Simulation summary

PET-MAD-S 1.6 (machine-learned potential) gives orthorhombic ordered TlCl0.25Br0.75 (space group Cmmm) a V/N of 31.2 Å³/atom. DFT (PBEsol) predicts that tetragonal O8Sc2TaV (space group I-4) (biaxial ε∥ = +3%, (001) plane) (remark: doubtful) has a hole effective mass (harmonic mean over directions) of 1.954 mₑ. DFT (PBEsol) gives monoclinic In3N6Sc2Y (space group C2/m) (biaxial ε∥ = +0.5%, (010) plane) a maximum distance from Y to its first-shell neighbors of 2.398 Å and a strain perpendicular to the (010) plane of -0.271 %. r2SCAN meta-GGA predicts that stannite-type CoCu2S4Si (biaxial ε∥ = +1.6%, (001) plane) has a magnetic moment per atom of 0.00 μB per atom. DFT (PBEsol) gives monoclinic ordered Ba0.5Sr0.5Si2 (space group P2/m) (biaxial ε∥ = -0.75%, (010) plane) a V/N of 23.5 Å³/atom. PBEsol+D3 gives tetragonal Au2KNaO2Rb4 (space group P4/mmm) (biaxial ε∥ = -4.5%, (001) plane) a V/N of 26.2 Å³/atom. MACE-MPA-0 (machine-learned potential) gives cubic CO4Si (space group F-43m) a ΔHf of -1.84 eV/atom. CHGNet 0.3.0+D3(BJ) (machine-learned potential) predicts that monoclinic Br3OPa (space group C2/m) (under +2.4% shear between [100] and [010]) (remark: without LO-TO splitting) has a highest optical phonon frequency at Γ of 471 cm⁻¹. MACE-MPA-0 (machine-learned potential) predicts that monoclinic Al2O6ScY (space group P2_1/c) has a shear modulus (VRH average) of 45.66 GPa and a Hill-averaged Young's modulus of 120.6 GPa. LCBOP (force field) gives an isolated sheet of C (remark: without LO-TO splitting) a highest optical phonon frequency at Γ of 1526 cm⁻¹. SCAN predicts that tetragonal AgCl6Cs2Y (space group P4/mmm) has a calculated Eg^dir of 2.713 eV. DFT (PBEsol) gives tausonite (O3SrTi) a softest optical mode frequency at q = 0 (negative if unstable) of -79.02 cm⁻¹. LAK gives rock salt PY a V/N of 23.5 Å³/atom. Measurements on it find a volume of 22.57 Å³/atom (diffraction). DFT (PBEsol) gives trigonal MoN2Nb (space group P-3m1) a V/N of 10.1 Å³/atom. DFT (PBE) gives cubic Co3S4 (space group Fd-3m) (biaxial ε∥ = +2%, (001) plane) a V/N of 14.6 Å³/atom. When unstrained Co3S4 (Fd-3m) is measured, the volume is 14.91 Å³/atom (diffraction). r2SCAN+rVV10 gives rhombohedral BrMgNZn (space group R3m) (1 GPa) a calculated bandgap of 1.74 eV.